Task: estimate the HSE06+D3(BJ) result for C32H16O6 in P2_1/c, monoclinic (pressurized to 1 GPa).
Answer: lowest optical phonon at the zone centre (negative if imaginary) 16.60 cm⁻¹

Task: estimate the r2SCANh result for β-cobalt tetraborate (↑↓↑↓ spin stacking of (001) planes).
Answer: theoretical smallest direct gap 3.962 eV and largest spin moment on one atom 2.746 μB

Q: What does GAM give for UNi5 in F-43m (+3% biaxial strain in the (001) plane, other dimensions held)?
A: The lowest optical phonon at the zone centre (negative if imaginary) is 101.3 cm⁻¹.

Q: What does r²SCAN give for Ti8AgAuIn6 in I4/mmm, tetragonal?
A: The density is 7.763 g/cm³, the mean distance to the nearest neighbour is 2.924 Å, the lattice constant a is 4.194 Å, the lattice constant c is 33.48 Å and the mean distance from the In site to its 12 nearest neighbours is 2.988 Å.

Q: What does r²SCAN give for Ta2Co3NiSi4 in P-4m2, tetragonal?
A: The spin polarisation near the Fermi level is -19.74 %, the largest spin moment on one atom is 0.728 μB and the orbital moment of the most magnetic element is 0.015 μB.

Task: estimate the HSE06+D3(BJ) result for Al2P4N3As3 in Amm2, orthorhombic (at the lattice parameters of Al2B4N3As3).
Answer: density of states within about 0.4 eV of the Fermi level 0.221 states/eV per atom

Q: What does r²SCAN give for Ti3Pt in Cmcm, orthorhombic (at the lattice parameters of Hf3Pt)?
A: The density of states within about 0.2 eV of the Fermi level is 1.446 states/eV per atom.

Task: estimate the r²SCAN result for monoclinic barium bismuth oxide in C2/m, monoclinic.
Answer: volume 16.6 Å³ per atom
Measurements on it find a volume of 16.35 Å³/atom (diffraction).

Task: estimate the HSE12s result for MnPd8 in I4/mmm (spins alternating (101) planes) (remark: doubtful: it includes the strain energy of another functional's geometry).
Answer: energy relative to the ferromagnetic start 162.6 meV per Mn atom

Q: What does r²SCAN give for PdPtCu4Zn6 in I4/mmm (remark: doubtful: the k-mesh, or the interpolation on it, may be too coarse)?
A: The lattice constant a is 4.215 Å and the lattice constant c is 17.55 Å.

Q: What does SevenNet-l3i5 (machine-learned potential) give for Na2BrI in Imma?
A: The bulk modulus is 17 GPa.

Task: estimate the HSE06+BSE result for K3TeO3F3 in R3, rhombohedral.
Answer: binding energy of the lowest direct exciton 2.885 eV and energy of the lowest bright exciton 2.741 eV